Simulation summary

According to PBE, Mg7ZnO8 (P2/m) (+1.5% biaxial strain in the (010) plane) has a volume of 9.9 A^3/atom.
According to PBE+U, CrCuSO5 (C2/m) has a volume of 12.6 A^3/atom.
At the PBE level, BiMnK (P4/nmm) shows a volume of 31.1 A^3/atom.
According to AM05, BiNaS2 (P4/mmm) has a volume of 22.6 A^3/atom.
According to PET-OMat-S (machine-learned potential), NbVO4 (Cmmm) has a volume of 11.6 A^3/atom.
According to r2SCAN, NbTaC2 (P-6) has a volume of 12.2 A^3/atom.
According to PBEsol, hexagonal diamond Si has a volume of 20.1 A^3/atom. As measured, Si (Fd-3m) has a volume of 20.02 Å³/atom (300 K, diffraction).
According to PBE, Zn5Hg3Se8 (Pm) has a volume of 26.2 A^3/atom.
At the PET-OMat-S (machine-learned potential) level, In3Y2BN6 (Cm) shows a volume of 14.9 A^3/atom.
According to AM05, Al3Co (Pm-3m) (+3% [111] uniaxial strain) has a volume of 13.5 A^3/atom.
At the MACE-MPA-0 (machine-learned potential) level, Ni4MgO8 (R-3m) shows a volume of 10.4 A^3/atom.
According to GFN1-xTB (tight binding), AgCuBr2 (R3m) (+2.25% uniaxial strain along [0001]) has a volume of 27.8 A^3/atom.
According to CHGNet 0.3.0 (machine-learned potential), NbTi9 (P-6m2) (P = 5 GPa) has a volume of 16.7 A^3/atom.
At the EAM (force field) level, Al4NiPt3 (R3) shows a volume of 14.8 A^3/atom.
At the PET-OMat-S (machine-learned potential) level, HfTa2TiO8 (Cmm2) shows a volume of 12.0 A^3/atom.
At the MACE-MPA-0 (machine-learned potential) level, TiHfSr2O6 (Pmm2) shows a volume of 13.4 A^3/atom.